Computed values

Mg2TeH2 (I4/mmm); DFT (PBEsol); bulk modulus B_0: 58 GPa
Pt4GeSi (P4/mmm); HSE06 hybrid DFT; bulk modulus B_0: 212 GPa
Ti2PtAgAl2 (P-6m2); EAM (force field); bulk modulus B_0: 97 GPa
Pd4Pt2Ge3 (Amm2); PET-OMat-S (machine-learned potential); bulk modulus B_0: 160 GPa
YNiAs (P63/mmc); MACE-MPA-0 (machine-learned potential); bulk modulus B_0: 107 GPa
L12 titanium trialuminide; r2SCAN meta-GGA; bulk modulus B_0: 117 GPa [measured: TiAl3 (I4/mmm): bulk modulus 97 GPa (ultrasonic pulse echo)]
Cu2TeI3Br3 (P1); PET-OMat-S+D3(BJ) (machine-learned potential); bulk modulus B_0: 18 GPa
Ta3S2 (I4/mmm); rVV10; bulk modulus B_0: 79 GPa
RhAgCu4 (F-43m); HSE06 hybrid DFT; bulk modulus B_0: 138 GPa
Cu2Ag2SnSb (P4mm); DFT (PBEsol); bulk modulus B_0: 99 GPa
TiPtNi2 (Cmcm); SevenNet-0 (machine-learned potential); bulk modulus B_0: 202 GPa
KRb2TlCl6 (R-3); PET-OMat-S (machine-learned potential); bulk modulus B_0: 13 GPa